Calculated properties

crystal; symmetry; system; functional; result; experiment
Zr2CaPbO6; P4/mmm; -; WC; theoretical band gap 3.10 eV; -
YNi2Si2; I4/mmm; +1.5% biaxial strain in the (001) plane; GGA-PBEsol; volume 14.8 Å³ per atom; unstrained YNi2Si2 (I4/mmm): volume = 14.97 Å³/atom (diffraction)